According to PBEsol, Cd2BeSSe2 in P3m1 has a calculated E_gap of 0.96 eV. According to RS-DDH, KCdSbBr5Cl in P1 has a calculated E_gap of 4.69 eV. At the WC level, Cu3Ni in I4/mmm (on the lattice of Cu3Al) shows a calculated E_gap of 0.00 eV. In the lab, unstrained Cu0.75Ni0.25 (alloy, Fm-3m) shows a band gap of 0 eV (metallic, no gap). According to OFR2, CoAsS in Pmn21 (strained +1.2% in shear between [010] and [001]) has a calculated E_gap of 0.00 eV. In the lab, unstrained CoAsS (cobaltite, Pca21) shows a band gap of 0.6 eV (298 K). At the HSE06 level, NaGeH in P21/m shows a calculated E_gap of 0.60 eV. At the HISS level, rock-salt NbC in Fm-3m shows a calculated E_gap of 0.00 eV. In the lab, NbC (Fm-3m) shows a band gap of 0 eV (a metal, no gap). According to PBEsol, Au3PSe4 in Pmn21 has a calculated E_gap of 0.00 eV. According to HSE06, Ba5SrS2Se4 in C2/m has a calculated E_gap of 2.88 eV. According to PBEsol+DMFT, Hf3Pd in P4/mmm has a calculated E_gap of 0.00 eV. At the HSE06 level, TiSi4C5 in I-4m2 shows a calculated E_gap of 1.79 eV. According to DD-RSH-CAM, Rb2Sc2F4BrCl3 in I4mm has a calculated E_gap of 8.52 eV. At the HSE12s level, Sr2AlO3H in I4mm shows a calculated E_gap of 5.49 eV. At the LDA level, Sb2S3 in P21/c (+1.6% biaxial strain parallel to (010)) shows a calculated E_gap of 1.49 eV. Experiment gives unstrained Sb2S3 (orthorhombic, Pnma) a band gap of 1.7 eV (300 K). According to OFR2, HfTi3Ge2C6 in P3m1 has a calculated E_gap of 0.94 eV. At the HSE06 level, Ca3Lu4O9 in R32 shows a calculated E_gap of 5.09 eV. According to HSE06, HfPd in Cmcm has a calculated E_gap of 0.00 eV.